Formula	Space group	Case	experiment	Method	Remark	Result
Ti2GaAl	Pmm2	-	-	DFT-LDA	-	unit-cell parameter a 2.763 Å; unit cell dimension b 5.519 Å; cell length c 11.80 Å; density ρ 5.328 g/cc; average nearest-neighbor distance 2.748 Å; shortest Ti–neighbor distance in the first coordination shell 2.739 Å
PbRuO4	Cmmm	-	-	DFT (PBE)	-	unit-cell parameter a 6.873 Å; unit cell dimension b 6.926 Å; cell length c 3.276 Å; density ρ 7.928 g/cc; average nearest-neighbor distance 2.025 Å; shortest Pb–neighbor distance in the first coordination shell 2.199 Å
LiNi6Si4 (lithium nickel silicide)	R-3m, No. 166	-	-	DFT (PBE)	-	unit-cell parameter a 4.872 Å; cell length c 18.63 Å
Dy4FeNi2Si12 (dysprosium iron nickel silicide)	Pmm2, No. 25	-	-	DFT (PBE)	-	unit-cell parameter a 3.881 Å; unit cell dimension b 3.937 Å; cell length c 21.11 Å
ordered Ba0.5Sr0.5TiO3	I4mm, No. 107	-	-	DFT (PBEsol)	-	unit-cell parameter a 5.558 Å; cell length c 7.954 Å; density ρ 5.632 g/cc; average nearest-neighbor distance 2.078 Å
Ho2O2Se	P-3m1	-	a = 3.814 Å (single crystal, 100 K, single-crystal X-ray diffraction)	DFT (PBEsol)	-	unit-cell parameter a 3.782 Å; cell length c 6.766 Å; density ρ 8.734 g/cc; average nearest-neighbor distance 2.392 Å
Rb2WO4	C2/m	+0.75% biaxial strain in the (001) plane	Rb2WO4 (C2/m): a = 12.841, b = 6.285, c = 7.854 Å (powder, diffraction cell quoted from ICSD 24905, on the paper's own axes)	DFT (PBEsol)	-	unit-cell parameter a 12.86 Å; unit cell dimension b 6.296 Å; cell length c 7.818 Å; density ρ 4.898 g/cc; average nearest-neighbor distance 2.076 Å; shortest O–neighbor distance in the first coordination shell 1.782 Å
ordered GaP0.5As0.5	Pmn21, No. 31	-	-	DFT (PBEsol)	-	unit-cell parameter a 3.925 Å; unit cell dimension b 7.853 Å; cell length c 5.534 Å; density ρ 4.777 g/cc; average nearest-neighbor distance 2.375 Å; shortest As–neighbor distance in the first coordination shell 2.431 Å
CaBi2SnO6 (calcium bismuth tin oxide)	R-3, No. 148	-1.5% biaxial strain in the (0001) plane	-	DFT (PBE)	-	unit-cell parameter a 6.008 Å; cell length c 14.61 Å; density ρ 7.341 g/cc; average nearest-neighbor distance 2.169 Å; shortest O–neighbor distance in the first coordination shell 2.095 Å; longest O bond length in the first coordination shell 2.458 Å
Y2Sr2CP2	P-6m2, No. 187	+1.5% uniaxial strain along [1-100]	-	DFT (PBEsol)	-	unit-cell parameter a 4.170 Å; cell length c 12.38 Å; density ρ 3.849 g/cc; average nearest-neighbor distance 2.722 Å; shortest Y–neighbor distance in the first coordination shell 2.389 Å; longest Y bond length in the first coordination shell 2.919 Å
Cs2CoSe2	Ibam	-1.6% biaxial strain in the (100) plane	-	DFT (PBEsol)	not the ground state	unit-cell parameter a 7.446 Å; unit cell dimension b 13.90 Å; cell length c 6.356 Å; density ρ 4.873 g/cc; average nearest-neighbor distance 2.833 Å; shortest Co–neighbor distance in the first coordination shell 2.397 Å
ordered W0.75Mo0.25Ge0.75Si1.25	Cm, No. 8	-1.6% uniaxial strain along [001]	-	DFT (PBE)	-	unit-cell parameter a 8.047 Å; unit cell dimension b 4.634 Å; cell length c 9.115 Å; density ρ 9.829 g/cc; average nearest-neighbor distance 2.605 Å; shortest W–neighbor distance in the first coordination shell 2.580 Å